Simulation summary

| Formula | Space group | Case | expt. | Functional | Remark | Result |
|---|---|---|---|---|---|---|
| orthorhombic silicon(IV) selenide | - | Si-site Re (Re_{Si}), site fraction 1/16 | - | r2SCAN+D3(BJ) | - | lattice parameter a 5.913 Å; length of lattice vector b 9.705 Å; c lattice constant 5.874 Å; average bond length at the dopant site (4 nearest neighbors) 2.368 Å; relative change in volume per atom 0.169 % |
| Ta-Nb-Mo compound TaNb5Mo6 | No. 71 | (001) slab, 20.3 Å thick film | - | r²SCAN | - | work function φ 4.5 eV |
| silver tetrathioarsenate | No. 31 | - | - | HISS | - | theoretical energy band gap 2.2 eV |
| Ni-Au-Zn compound Ni2AuZn | No. 119 | - | - | GGA-PBEsol | - | V/N 13 Å³/atom |
| Ti-Ir compound Ti4Ir3 | - | (10-10) surface slab, ca. 13 Å thick | - | HISS | - | work function φ 3.7 eV |
| Y2SSeH2 | No. 164 | - | - | r2SCAN+rVV10 | - | CBM effective mass 0.30 m₀ |
| Al2Cu2Se2TeS | No. 1 | - | - | HSE12 | - | harmonic mean of the directional hole effective masses 0.427 m₀ |
| Nb-Ru-Al compound Nb2Ru3Al | No. 123 | (110) slab, 4.4 Å thick film | - | GGA-PBEsol | - | γ_surf 2.3 J m⁻² |
| lanthanum copper antimonide (La3Cu3Sb4) | No. 220 | - | - | RS-DDH | - | theoretical widest DOS gap near the Fermi level EF 0.424 eV; theoretical ε(lowest unoccupied) − ε(highest occupied) 0.424 eV |
| AuBaSbTe3 | No. 11 | (010) slab, 4.4 Å thick film | - | vdW-DF2 | doubtful: it includes the strain energy of another functional's geometry | γ_surf 0.3 J m⁻² |
| zirconium niobium antimonide (ZrNbSb) | No. 62 | neutral missing Zr atom (v_{Zr}), relative to the pure elements, supercell of 24 atoms | - | r²SCAN | - | E_form 2.3 eV |
| 2H-niobium(IV) sulfide | - | Nb-site La (La_{Nb}), site fraction 1/8 | - | HSE06+D3(BJ) | doubtful: it includes the strain energy of another functional's geometry | substitution energy E_sub 0.8 eV |
| Cd3Mg2Se3Te2 | No. 160 | (11-20) slab, 8.8 Å thick film | - | HSE | - | mean nearest-neighbour distance 2.621 Å; distance between the top and bottom atomic planes of the slab 7.556 Å; shortest interatomic distance 2.510 Å |
| potassium strontium cadmium oxide (K2SrCd2O4) | No. 12 | - | - | LDA | - | theoretical widest DOS gap near the Fermi level EF 1.371 eV; theoretical ε(lowest unoccupied) − ε(highest occupied) 1.371 eV |
| ordered Rb0.5Li0.5Cl | No. 129 | - | - | r²SCAN | - | lattice parameter a 4.766 Å; c lattice constant 9.160 Å |
| lanthanum thallium sulfide (LaTl5S4) | No. 12 | - | - | HISS | - | theoretical lowest direct bandgap 2.267 eV; harmonic mean of the directional hole effective masses 0.427 m₀ |
| Zr2Se3Te | C2/m | sheet, 1 layer | - | vdW-DF-C09 | doubtful: the gap is so narrow that the bands may be crossed or inverted | theoretical energy band gap 0.1 eV |
| ordered Sc0.6Ga0.4N | - | (001) surface slab, parent-cubic {110} orientation, with a thickness of about 8 Å | - | r²SCAN | - | ionisation energy 3.0 eV |
| Ir-Co-Al compound IrCoAl2 | - | (110) surface slab, ca. 10 Å thick, outermost aluminum exchanged for germanium | - | vdW-DF2 | - | density of states within about 0.2 eV of the Fermi energy 0.395 states/eV per atom |
| scandium hafnium phosphide (ScHfP2) | No. 141 | (110) slab, 3.7 Å thick film | - | HISS | doubtful | density of states within about 0.2 eV of the Fermi energy 0.362 states/eV per atom |
| cadmium(II) telluride | No. 61 | - | CdTe (F-43m): volume = 34.01 Å³/atom (diffraction) | GGA-PBEsol | - | V/N 36 Å³/atom |
| MgPb2SnSe4 | P-1 | Br substituting for Se (next to 1 Mg, 3 Pb and 2 Sn), 1 in 16 | - | LDA | - | theoretical widest DOS gap near the Fermi level EF 0.218 eV; theoretical ε(lowest unoccupied) − ε(highest occupied) 0.000 eV |
| Bi2In2Ga2Se9 | C2/m | - | - | r2SCAN+D3(BJ) | - | formation energy from the elements -0.5 eV per atom |
| Al3Ga3P4As2 | No. 8 | Ga-site Zn (Zn_{Ga}) (site 3 of 3), site fraction 1/9 | - | r2SCAN+D3(BJ)-ATM | - | substitution energy E_sub 1.0 eV |